Simulation summary

formula, space group, system, theory, result, lab value
Ga2AlAs3, "Imm2, No. 44", uniaxially strained by +1.6% along [010], PBEsol+D3(BJ), cell volume per atom 22.3 Å³ per atom, -
Ga4AsSb3, Fmm2, Amm2 order with 50% unlike pairs, MACE-MPA-0 (machine-learned potential), cell volume per atom 28.2 Å³ per atom, -
Li, "Fm-3m, No. 225", -, AM05, "DOS within ~0.2 eV of EF 0.495 states/eV per atom; average Fermi velocity 7.982 10⁵ m/s; free-carrier plasma energy averaged over all directions 6.654 eV; product of resistivity and electron mean free path, averaged over directions 9.391 10⁻¹⁶ Ω m²", Li (Im-3m): plasma energy = 6.4 eV (Drude fit to optical data)
NiAs-type TiS, -, uniaxially strained by +0.5% along [0001], MS2, DOS within ~0.2 eV of EF 0.537 states/eV per atom; average Fermi velocity 2.725 10⁵ m/s, -